Calculated properties

| Compound | Symmetry | System | observed | Functional | Remark | Result |
|---|---|---|---|---|---|---|
| monoclinic ordered Mg$_{0.5}$Cd$_{0.5}$Se$_{0.25}$Te$_{0.75}$ | #5 | Sb$_\text{Te}$ center (site 1 of 2), Sb doping level: 16.7% | - | r2SCAN meta-GGA | - | a-axis lattice constant 14.66 Å; lattice constant b 6.260 Å; lattice constant c 6.282 Å; mean distance between the dopant and its 4 nearest neighbours 2.798 Å; volume change per atom -0.185 % |
| rhombohedral RuLiF$_{6}$ | #148 | - | a = 5.074, c = 13.524 Å (299 K, synchrotron powder XRD) | GGA-PBE | doubtful | a-axis lattice constant 5.301 Å |